DFT results

Formula & Space group & System & Theory & Result & measured \\
\hline
chromium(III) oxychloride & - & nanosheet, biaxially strained in plane by +0.8% & RPBE+U & magnetization M 1.00 μ_B/atom & - \\
β-FeP4 & C2/c & - & PET-OMat-S (machine-learned potential) & average volume per atom 14.5 Å3/atom & volume = 14.55 Å³/atom (diffraction) \\
trigonal ReMoSSe3 & P3m1 & - & rVV10 & average volume per atom 20.4 Å3/atom & - \\
antifluorite Rb2S & Fm-3m & - & r²SCAN+D3(BJ) & Poisson's ratio (Voigt–Reuss–Hill average) 0.319; vL (polycrystal) 3.130 km s⁻¹; polycrystalline transverse sound velocity 1.614 km s⁻¹; elastic-constant Debye temperature TD 159.7 K & - \\
tetragonal Pt5InP & P4/mmm & -0.75% (001) biaxial strain & GGA-PBEsol & average volume per atom 15.4 Å3/atom & - \\
hexagonal Ta2NbWC4 & P-6m2 & -2% (0001) biaxial strain & r²SCAN & unit-cell edge length a 2.953 angstrom; cell length c 11.54 angstrom; density 13.09 g cm⁻³; mean nearest-neighbor separation 2.213 angstrom; distance from carbon to the closest atom in its first coordination shell 2.190 angstrom; maximum first-shell C–neighbour separation r_max 2.275 angstrom & - \\
tetragonal Cs2MgH2F2 & I4/mmm & +3% uniaxial strain parallel to [001] & GGA-PBEsol & average volume per atom 18.9 Å3/atom & - \\
CuSe2 & Pnnm & +1.6% biaxial strain in the (001) plane & PET-MAD-S 1.6 (machine-learned potential) & strain-induced change in total energy 3.315 meV/atom; direction-averaged in-plane stress σip (positive for tension) 1.644 GPa & - \\
Ga8Se5S3 & P3m1 & - & LDA & direction-averaged hole mass mh (harmonic mean) 0.226 m_0 & - \\
Fe2Co2PtNi3 & Pmm2 & -2.4% uniaxial strain along [100], other dimensions held & EAM (force field) & strain-induced change in total energy 4.433 meV/atom; uniaxial stress (+ tensile, − compressive) -5.242 GPa & - \\
rhombohedral Al2B3N5 & R3m & - & r²SCAN & unit-cell edge length a 2.789 angstrom; cell length c 34.22 angstrom; density 3.380 g cm⁻³; mean nearest-neighbor separation 1.621 angstrom & - \\
orthorhombic Sn5ZnO6 & Pmm2 & +1% uniaxial strain parallel to [010] & GLLB-SC & CBM effective mass 0.42 m_0 & - \\
rhombohedral Sc2InAl2N5 & R-3m & - & GGA-PBE & direction-averaged hole mass mh (harmonic mean) 0.619 m_0 & - \\
tetragonal In2SbBi & P4mm & +0.75% (001) biaxial strain & r²SCAN & calculated band gap 0.00 eV & - \\
orthorhombic RuIn2 & Fddd & - & MACE-MPA-0 (machine-learned potential) & average volume per atom 18.6 Å3/atom & - \\
alpha-hafnium & - & - & GGA-PBEsol & average volume per atom 21.7 Å3/atom & volume = 22.38 Å³/atom (diffraction) \\